Computed values

When Sr2PbTiO6 [#87] is calculated with SevenNet-l3i5 (machine-learned potential) (remark: without LO-TO splitting), the top zone-centre optical mode is 704 cm^-1.
When ZrMoSe3Te [#156] (-2.4% biaxial strain in the (0001) plane) is calculated with rev-vdW-DF2, the DOS within ~0.2 eV of EF is 0.641 states/eV per atom, the strain energy Es is 10.08 meV/atom and the average in-plane stress (tensile positive) is -2.848 GPa.
We ran PW91 on Sr2NbSnO6 [#83] (remark: doubtful: it includes the strain energy of another functional's geometry) and found that its heat of formation is -2.60 eV/atom.
We ran PET-OMat-S (machine-learned potential) on Zr5C3Si2 [#166] and found that its lowest zone-centre optic mode frequency (negative when imaginary) is 68.00 cm^-1.
When PtCu5 [Cmmm] is calculated with MEAM (force field), the mean atomic volume is 12.4 A^3/atom.
When AlB3N4 [#44] (at 2 GPa) is calculated with revPBE+D3(BJ), the electron effective mass is 0.55 m0.
When InBNAs [#187] is calculated with PET-MAD-S 1.6+D3(BJ) (machine-learned potential), the Voigt–Reuss–Hill shear modulus is 33.76 GPa, the E_Hill is 86.98 GPa, the single-crystal elastic constant C11 is 332.2 GPa, the single-crystal elastic constant C12 is 166.1 GPa, the single-crystal elastic constant C13 is -1.88 GPa and the single-crystal elastic constant C33 is 27.03 GPa.
When La3AlC [Pm-3m] (+3.6% shear strain between [110] and [001]) is calculated with DFT (PBEsol), the DOS within ~0.2 eV of EF is 0.794 states/eV per atom, the strain energy Es is 3.626 meV/atom and the σ_shear is 1.215 GPa.
We ran DFT (PBE) on WO3 [P4/nmm] (+2% uniaxial strain along [110]) and found that its strain energy Es is 8.318 meV/atom and its uniaxial normal stress (compression negative) is 9.380 GPa.
When KNaCl2 [#166] is calculated with HSE06@PBE, the computed electronic band gap is 6.24 eV.
When Tl2Ga2SbBi3 [Pm] is calculated with DFT (PBEsol), the mean atomic volume is 27.8 A^3/atom.
We ran r2SCAN+D3(BJ) on Se [#152] (+2% uniaxial strain along [11-20], other dimensions held) (remark: doubtful: it relaxed to a cell whose proportions differ from the given one's by over 8%) and found that its directionally averaged hole effective mass (harmonic mean) is 0.385 m0, its strain energy Es is 0.297 meV/atom and its uniaxial normal stress (compression negative) is 0.389 GPa. Experimentally, unstrained Se (trigonal, P3121) has a hole mass of 1.4 m_e (density-of-states).
We ran DFT (PBE) on M'-YTaO4 and found that its computed electronic band gap is 4.03 eV. In experiments on it, the optical gap is 5.1 eV (at an unstated temperature, from absorption and luminescence, on a powder).
When FeSe [#225] is calculated with DFT (r2SCAN) (remark: not the ground state), the DOS within ~0.2 eV of EF is 1.432 states/eV per atom, the spin polarisation of the electronic states near the Fermi level is -73.01 % and the largest atomic spin magnetic moment is 3.388 Bohr magnetons.
When InGa3O6 [#8] (at 6 GPa) is calculated with MACE-MPA-0 (machine-learned potential), the mean atomic volume is 10.8 A^3/atom.
When TiMo [#65] (+1% uniaxial strain along [010]) is calculated with EAM (force field) (remark: doubtful: it relaxed to a cell whose proportions differ from the given one's by over 8%), the strain energy Es is 1.125 meV/atom and the uniaxial normal stress (compression negative) is 2.182 GPa.